First-principles data

GGA-PBEsol predicts that PbMgSeTe (R3m, no. 160) has an E<sub>form</sub> of -0.71 eV atom⁻¹.
PET-OMAD-S (machine-learned potential) gives barium magnesium selenide (Ba<sub>4</sub>MgSe<sub>5</sub>) (R-3m, no. 166) an elastic stiffness coefficient c<sub>44</sub> of 29.57 GPa, a Poisson's ratio (Hill) of 0.305, an isotropic aggregate V<sub>P</sub> of 3.643 km s⁻¹, a polycrystalline shear wave velocity of 1.930 km s⁻¹ and an elastic Debye temperature θ<sub>D</sub> of 202.6 K.
TPSSh predicts that GeSi2 (I41/amd) (at 1.5 GPa) has a calculated energy band gap of 1.00 eV.
GGA-PBEsol gives lanthanum nickel dicarbide (Amm2, no. 38) a polycrystalline shear wave velocity of 3.506 km s⁻¹ and an elastic Debye temperature θ<sub>D</sub> of 487.5 K. When it is measured, the Debye temperature is 450 K (orthorhombic Amm2, ceramic, calorimetric, specific heat).
WC gives NbZrGe<sub>2</sub>As<sub>2</sub> (P4mm, no. 99) a cell volume per atom of 17.6 A^3/atom.
B3LYP+SOC gives BeGaAlSe4 (I-4) (-0.8% biaxial strain in the (001) plane) a calculated energy band gap of 2.83 eV.
GGA-PBEsol predicts that InGa<sub>2</sub>AlN<sub>2</sub>As<sub>2</sub> (Pm, no. 6) (same cell size and shape as InGa<sub>2</sub>AlN<sub>2</sub>P<sub>2</sub>) (remark: without LO-TO splitting) has a top zone-centre optical mode of 593 cm⁻¹.
WC gives BaPdZnSi (R3m) a DOS within ~0.4 eV of E<sub>F</sub> of 0.528 states/eV per atom.
r²SCAN gives intermetallic WCu<sub>4</sub> (I4/mmm, no. 139) (remark: doubtful) a DOS within ~0.2 eV of E<sub>F</sub> of 0.438 states/eV per atom.
r²SCAN gives ordered Ga<sub>0.2</sub>Al<sub>0.8</sub>P (I-4, no. 82) ((001)-plane biaxial strain: +1.6%) a ΔE vs. the undeformed cell of 4.473 meV per atom and an average in-plane stress (σ<sub>xx</sub> + σ<sub>yy</sub>)/2 (tensile > 0) of 2.190 GPa.
r²SCAN gives SnSi3O8 (P-4) a calculated energy band gap of 4.60 eV.
r²SCAN+rVV10 predicts that CdSnBr4 (C2/m) has a lattice constant a of 14.65 angstrom, a b-axis lattice constant of 4.108 angstrom, a c lattice constant of 7.283 angstrom, a calculated density of 4.856 g/cm3, an average nearest-neighbor distance of 2.821 angstrom and an average distance between Sn and its 6 nearest neighbours of 2.978 angstrom.
GGA-PBEsol gives V4TiO8 (C2/m) (on the lattice of Al4TiO8) a magnetization M of 0.61 μ_B/atom.
GGA-PBEsol gives PbGeTe<sub>4</sub> (I422, no. 97) ((001)-plane biaxial strain: +1%) a softest optical mode frequency at q = 0 (negative if unstable) of -91.71 cm⁻¹.
HSE06 predicts that sodium actinium yttrium sulfide (Na<sub>2</sub>AcYS<sub>4</sub>) (P2/m, no. 10) (at p = 4.5 GPa) (remark: without LO-TO splitting) has a top zone-centre optical mode of 296 cm⁻¹.
optB88-vdW predicts that KGeO<sub>6</sub>I (P312, no. 149) (uniaxial strain ε = -1.2% along [1-100]) has a calculated smallest direct gap of 1.751 eV.